formula, space group, method, result, expt.
MoPd4Pt5, P4/mmm, DFT (r2SCAN), states at Fermi level with spin-orbit coupling 1.25 per eV per atom, -
NaI·2H2O, P-1, DFT (r2SCAN), r2SCAN gap without the coupling 4.41 eV, -
Ba6SbP3, P21/m, r²SCAN+rVV10, "electrons per atom (filled shells, P 3p) 5.0; band centre from the valence band top (filled shells, P 3p) -1.16 eV", -
LiSc2Cl6, R3, DFT (r2SCAN), nearest neighbours (Sc–Cl) 2.52 Å; nearest neighbours (Li–Cl) 2.57 Å, -
ScBeB4, Pbam, DFT (r2SCAN), interband ε2 (3 eV) 10; interband ε2 (5 eV) 9.4, -
SrPaCl6, C2/m, r²SCAN+rVV10, magnetisation 0.046 T, -
manganomanganic oxide, I41/a, hybrid DFT (HSE06), sizes of the largest moments within atomic spheres (Mn) 4.07 μB, "Mn3O4 (I41/amd): ordered moment 4.65 μB (for Mn, the largest, on the Mn²⁺ site, at 4.2 K, by neutron diffraction)"
V2NiPd6, Fmmm, DFT (r2SCAN), mean Bader charge (V) 1.23 e; mean Bader charge (Ni) -0.02 e; mean Bader charge (Pd) -0.41 e, -
NiNb4S8, P63/mmc, DFT (r2SCAN), site moments (Ni) 1.23 μB, -
AgBi2RuO6, R3, DFT (r2SCAN), electron density of states mass 3.6 m_e; effective density of conduction states at 300 K 1.7e+20 per cm³; distance to the next conduction band of its spin 0.23 eV; hole mass 3.6 m_e; hole density of states mass 6.0 m_e; effective density of valence states at 300 K 3.7e+20 per cm³, -
Na3Tm2BiS6, C2/m, r²SCAN shifted to the HSE06 gap, refractive index at 589 nm (perpendicular to the ab plane) 2.41; refractive index at 589 nm (along a) 2.60; refractive index at 589 nm (along b) 2.60, -
K3MnO3, P21/c, hybrid DFT (HSE06), sizes of the largest moments within atomic spheres (Mn) 3.11 μB, -
CaEuAl3O7, P21, DFT (r2SCAN), energy above hull 24 meV/atom; cohesive energy 6.20 eV/atom; density 4.21 g/cm³, -
ordered Mg0.5Zn2.5Ni2, P4/mmm, DFT (r2SCAN), colour CIELAB (L*) 79; colour CIELAB (a*) 2; colour CIELAB (b*) 11; colour CIELAB (C*) 12, -
Ti4ZnAl11, P4mm, DFT (r2SCAN), states at the Fermi level per eV per atom of its element (Ti 3d) 0.79; states at the Fermi level per eV per atom of its element (Zn 3d) 0.011; states at the Fermi level per eV per atom of its element (Al 3p) 0.098, -
Sc2Cu2Zn, Immm, DFT (r2SCAN), absorption of a small sphere in water (400 to 700 nm) 27 μm²/μm³; absorption of a small sphere in water (700 to 1350 nm) 4.6 μm²/μm³, -